Calculated properties

[DFT-PBE] InGaO3 (space group R-3c): volume per atom = 11.2 Å^3/atom; vs expt.: InGaO3 (P63/mmc): volume 11.42 Å³/atom (diffraction)
[DFT-PBE] CuPt3 (space group Pmmm), -1.2% axial strain in the [001] direction: volume per atom = 14.7 Å^3/atom
[DFT-PBE] FeB-type TiSi, -2.4% axial strain in the [010] direction: volume per atom = 14.8 Å^3/atom
[SevenNet-l3i5 (machine-learned potential)] TiBaO3 (space group P63/mmc): volume per atom = 15.3 Å^3/atom; vs expt.: TiBaO3 (R3m): volume 12.84 Å³/atom (diffraction)
[DFT-PBEsol] Mn3ZnO7 (space group R-3): direction-averaged hole mass mh (harmonic mean) = 4.890 m_0, highest spin magnetic moment among all atomic sites = 2.413 μ_B
[hybrid DFT (HSE06)] rock-salt CaS, biaxially strained by +2.4% in the (111) plane, cell otherwise fixed: calculated minimum direct band gap = 4.354 eV; vs expt.: unstrained CaS (Fm-3m): smallest direct gap 5.3 eV
[rSCAN] Cd4HgSe5 (space group I-4m2): direction-averaged hole mass mh (harmonic mean) = 0.165 m_0
[MACE-MPA-0 (machine-learned potential)] ScAuZnO4 (space group R3m): lowest optical-branch frequency at the BZ center (negative for an imaginary mode) = -134.4 cm⁻¹